formula	symmetry	measured	method	formation energy per atom [eV/atom]
Y4SnSeS2	#10	-	DFT-r2SCAN	-1.84
Tl2PuF6	#136	-	DFT-r2SCAN	-2.99
Rb3Hg2NiCl9	#164	-	r2SCAN+U+rVV10	-1.42
C38H30Ge2O2Pt	#2	-	r2SCAN+rVV10	0.00
orthorhombic perovskite cadmium titanate	#62	CdTiO3 (R-3): formation enthalpy -1231 kJ/mol (298 K, Barin's thermochemical tables)	DFT-r2SCAN	-2.52
Rb3Tl3AgCl8	C2/m	-	r2SCAN+rVV10	-1.47
Na2MnScSe4	#10	-	DFT-r2SCAN	-1.41
CaZrCu2	P4/mmm	-	DFT-r2SCAN	-0.07
ScZr2PdCu2Al3	#38	-	DFT-r2SCAN	-0.61
MnScInS4	#74	-	DFT-r2SCAN	-1.37
ZrTi4Mn	#12	-	DFT-r2SCAN	0.01
Rb8I4Br3Cl	R-3m	-	r2SCAN+rVV10	-1.88
Tl3Y2USe6	#12	-	r2SCAN+rVV10	-1.47
Cs3Ca2PuCl9	#164	-	r2SCAN+rVV10	-2.55
Sc2Ni2Zn	#71	-	DFT-r2SCAN	-0.49
Mg2NiCu4Zn	#123	-	DFT-r2SCAN	-0.04
Ca3Pd3Ga8	#71	-	DFT-r2SCAN	-0.66
Y6RuTe5	#12	-	r2SCAN+rVV10	-1.41
La2YZrAs4	#10	-	r2SCAN+rVV10	-1.69
Y6PtTe3Se2	C2/m	-	r2SCAN+rVV10	-1.71
C12H14Cl6N2Pu	#2	-	r2SCAN+rVV10	-0.48
K4HF3	#221	-	DFT-r2SCAN	-2.26
LiAlF4 (lithium tetrafluoroaluminate)	#14	-	DFT-r2SCAN	-3.64
Fe6O7F5	#5	-	r2SCAN+U	-1.95